Calculated properties

[DFT-LDA] HfFe5 intermetallic [No. 216], +3.6% uniaxial deformation along [110], cell otherwise fixed: net magnetization = 1.76 μB per atom
[PBEsol+D3(BJ)] Sb2Se3 [P21/m] (remark: doubtful: it includes the strain energy of another functional's geometry): formation energy from the elements = -0.15 eV per atom; vs lab value: Sb2Se3 (Pnma): formation enthalpy -128 kJ/mol (at 298.15 K, by direct synthesis calorimetry)